Simulation summary

compound & space group & system & functional & remark & highest phonon wavenumber at q = 0 (without LO–TO splitting) [cm⁻¹] & measured \\
\hline
YScIn2N4 & C2/m & - & r2SCAN+D3(BJ)-ATM & without LO-TO splitting & 600 & - \\
NbVW$_{2}$ & P4/mmm & - & PBEsol & without LO-TO splitting & 321 & - \\
BaCdOPo & P6$_{3}$mc & - & vdW-DF2 & without LO-TO splitting & 436 & - \\
BaSr$_{2}$ZnSi$_{2}$O$_{8}$ & P-3m1 & - & PBEsol & without LO-TO splitting & 992 & - \\
Y$_{6}$Al$_{2}$C & Fm-3m & - & SevenNet-l3i5 (machine-learned potential) & without LO-TO splitting & 399 & - \\
C11b Cr$_{2}$Al & - & +2% uniaxial strain parallel to [100] & r2SCAN & without LO-TO splitting & 398 & - \\
Co$_{2}$NiSi$_{3}$P$_{6}$ & C2 & under an applied pressure of 4 GPa & MACE-MPA-0 (machine-learned potential) & without LO-TO splitting & 413 & - \\
AuAl & P2$_{1}$3 & constrained to the PdAl lattice & HSE06 & without LO-TO splitting & 343 & - \\
CdGaAsSe & R3m & - & PET-OMat-S+D3(BJ) (machine-learned potential) & without LO-TO splitting & 245 & - \\
BaCa4Cd & P4/mmm & -1.5% biaxial strain in the (001) plane & AM05 & without LO-TO splitting & 173 & - \\
CuBiOTe & P4/nmm & -0.75% uniaxial strain parallel to [100] & PET-MAD-S 1.6 (machine-learned potential) & without LO-TO splitting & 386 & - \\
SrPt$_{2}$Cu$_{3}$ & P6/mmm & constrained to the SrPt$_{2}$Au$_{3}$ lattice & r2SCAN & without LO-TO splitting & 123 & - \\
SrFeCoSi$_{2}$ & I-4m2 & - & PBEsol & without LO-TO splitting & 421 & - \\
BaSrHgSb$_{2}$ & Cmc2$_{1}$ & - & PBEsol & without LO-TO splitting & 151 & - \\
NaLi$_{2}$Sb & Fm-3m & - & HSE06 & without LO-TO splitting & 303 & - \\
TaCu2 & P6/mmm & - & BEEF-vdW & without LO-TO splitting & 246 & - \\
In$_{2}$Al$_{4}$Sb$_{3}$As$_{3}$ & P3m1 & - & MACE-MPA-0 (machine-learned potential) & without LO-TO splitting & 312 & - \\
Ni$_{2}$AgSb & Fm-3m & constrained to the Ni$_{2}$CuSb lattice & PBEsol & without LO-TO splitting & 248 & - \\
La$_{2}$AsS & P4/mmm & - & SevenNet-0 (machine-learned potential) & without LO-TO splitting & 208 & - \\
Ba$_{4}$SrAu$_{2}$S$_{7}$O & Cm & - & PET-MAD-S 1.6 (machine-learned potential) & without LO-TO splitting & 476 & - \\
Ir$_{2}$Ni$_{4}$In$_{2}$BC & I4/mmm & - & SevenNet-l3i5 (machine-learned potential) & without LO-TO splitting & 684 & - \\
PbRu2O6 & P-31m & - & HSE06 & without LO-TO splitting & 638 & - \\
SrO & P6$_{3}$/mmc & - & rigid-ion Morse (force field) & without LO-TO splitting & 412 & SrO (Fm-3m): highest zone-centre phonon = 227 cm⁻¹ (infrared dielectric response) \\
ZnAlAsS & R3m & - & PET-OMAD-S (machine-learned potential) & without LO-TO splitting & 406 & - \\